compound	symmetry	experimental value	method	result
sodium hydroxide	R3m	NaOH (P21/m): volume 10.98 Å³/atom (diffraction)	BLYP	volume 11 Å³ per atom
In2ZnCa2	C2/m	-	GGA-PBEsol	density of states within about 0.2 eV of the Fermi level 0.564 states/eV per atom